B2 Fe1 Ni1 (Amm2) by AM05 → magnetic moment per atom 0.20 μB per atom
NaSbF4 (R-3m) by PET-MAD-S 1.6+D3(BJ) (machine-learned potential) → elastic modulus C<sub>44</sub> 31.23 GPa, Poisson's ratio (Hill) 0.284, polycrystalline longitudinal elastic wave velocity v<sub>l</sub> 4.754 km s⁻¹, transverse wave speed c<sub>T</sub> in a polycrystalline solid 2.611 km s⁻¹, θ<sub>D</sub>^el 360.2 K
Au1 Ni1 Sn2 (P-3m1), at the lattice parameters of PtAuSn<sub>2</sub> by PW91 → average DOS within approximately ±0.2 eV of the Fermi level 0.552 states/eV per atom, average Fermi velocity 6.385 10⁵ m/s
B1 Ga1 P2 (P3m1), (0001)-plane biaxial strain: +2%, cell clamped out of plane by SevenNet-0 (machine-learned potential) (remark: without LO-TO splitting) → highest-frequency Γ mode without LO–TO splitting 591 1/cm
ordered Ge<sub>0.75</sub>Si<sub>0.25</sub>O<sub>2</sub> (R-3), +1.6% strain applied along the [1-100] axis by rigid-ion Morse (force field) → E<sub>strained</sub> − E<sub>unstrained</sub> 1.870 meV/atom, uniaxial normal stress (compression negative) 4.184 GPa
Rh2O3(II)-type In<sub>2</sub>O<sub>3</sub> by SevenNet-0 (machine-learned potential) → volume 12.9 Å³/atom [lab value: In2O3 (R-3c): volume = 12.61 Å³/atom (diffraction)]
Al1 Cu1 Ru1 (F-43m), (111)-plane biaxial strain: +3%, cell clamped out of plane by DFT (PBE) → E<sub>strained</sub> − E<sub>unstrained</sub> 23.09 meV/atom, mean in-plane stress σ<sub>∥</sub> (positive = tensile) 7.713 GPa
C2 Ge5 Pb1 (P3m1), pressure: 4 GPa by DFT (PBEsol) → volume 16.9 Å³/atom
Cu1 Mn2 Ni1 (R3m) by PET-OMat-S (machine-learned potential) → elastic modulus C<sub>44</sub> 75.86 GPa, Poisson's ratio (Hill) 0.271, polycrystalline longitudinal elastic wave velocity v<sub>l</sub> 5.743 km s⁻¹, transverse wave speed c<sub>T</sub> in a polycrystalline solid 3.221 km s⁻¹, θ<sub>D</sub>^el 479.5 K
Al8 Co4 Zr1 (I4/mmm) by SevenNet-0 (machine-learned potential) → enthalpy of formation -0.57 eV per atom
Co6 Pd1 (C2/m) by r²SCAN+rVV10 → magnetic moment per atom 1.63 μB per atom
Be1 Te4 Zn3 (P3m1), shear strain of +1.8% between the [1-100] and [0001] directions by hybrid DFT (HSE06) → calculated lowest direct bandgap 2.535 eV
ordered AlAs<sub>0.5</sub>Sb<sub>0.5</sub> (R3m), biaxially strained by +2.4% in the (10-10) plane by DFT (PBEsol) → lowest Γ-point phonon frequency excluding acoustic modes (imaginary reported as negative) 58.69 1/cm
Zn3SeTe2 (Imm2) by DFT (LDA) (remark: without LO-TO splitting) → highest-frequency Γ mode without LO–TO splitting 230 1/cm
chalcopyrite AgGaSe<sub>2</sub> (I-42d) by DFT (PBEsol) → calculated lowest direct bandgap 0.236 eV [lab value: band gap = 1.7 eV (optical absorption edge)]
Mo1 N1 (P6<sub>3</sub>/mmc), biaxially strained by +2% in the (0001) plane by DFT (r2SCAN) → lowest Γ-point phonon frequency excluding acoustic modes (imaginary reported as negative) 111.1 1/cm